CdHg2S3 (Imm2), (010) surface, 12.4 Å film by HISS → EA 4.7 eV
Ca6GaAl (I4/mmm), (1 0 0)-oriented surface, 5.2 Å thick film by HSE06 (remark: doubtful) → DOS near E_F (about ±0.2 eV) 0.656 states/eV per atom
MgAg6Al (P4/mmm), neutral Mg_{Al} defect, pure-element reservoirs, 32-atom supercell by PET-OMat-S (machine-learned potential) → formation energy E_f -0.4 eV
Sc6Se2S3 (C2/m), (0 1 0)-oriented surface, 16.4 Å thick film by r²SCAN → surface energy per unit area 1.0 J/m^2
ZnVO3 (Cmcm), (0 1 0)-oriented surface, 15.2 Å thick film by r2SCAN+rVV10 → magnetic moment 0.2 μB/atom
hexagonal diamond Si (P6_3/mmc) by OFR2 → theoretical max. energy gap near E_F 0.538 eV, theoretical occupied-unoccupied gap 0.538 eV; vs lab value: band gap 1.2 eV (4-layer polytype, optical transmission)
PdCu3 (I4/mmm), (1 0 0)-oriented surface, 3.7 Å thick film by r²SCAN (remark: doubtful: the k-mesh, or the interpolation on it, may be too coarse) → work function φ 4.9 eV
Ta2Rh3 (Fdd2) by PET-OMat-S (machine-learned potential) (remark: without LO-TO splitting) → ω_max(Γ) 240 cm^-1
Nb5W3 (P4/mmm), neutral Va_{Nb} defect (site 1 of 3), supercell of 32 atoms, under niobium-rich conditions by HSE06 (remark: doubtful: it includes the strain energy of another functional's geometry) → formation energy E_f 5.5 eV
TlSe-type InGaTe2, Hf_{In} defect, 1 out of 8 by r²SCAN → length of lattice vector a 8.261 Å, unit cell dimension c 6.900 Å
TmPd2Si2 (I4/mmm) by PBEsol → magnetic moment 0.3 μB/atom
Ca2Cu3ZnGe4 (P-4m2), neutral Va_{Cu} defect (4-fold site), pure-element reservoirs, 30-atom supercell by PET-OMat-S (machine-learned potential) → formation energy E_f 1.0 eV
Co4Ga3Al (P4/mmm), (1 1 0)-oriented surface, 10.0 Å thick film by PBEsol → work function φ 5.0 eV
Ba6Au2Al (Fmmm) by HSE06 → DOS near E_F (about ±0.2 eV) 0.837 states/eV per atom
Ta3Ru (Pm-3n), Fe_{Ru} defect, 1 out of 8 by r²SCAN → DOS near E_F (about ±0.4 eV) 0.602 states/eV per atom
YCu2Sb2S2O4 (I4/mmm), neutral Cu vacancy, 44-atom cell by r2SCAN+D3(BJ) → DOS near E_F (about ±0.4 eV) 0.324 states/eV per atom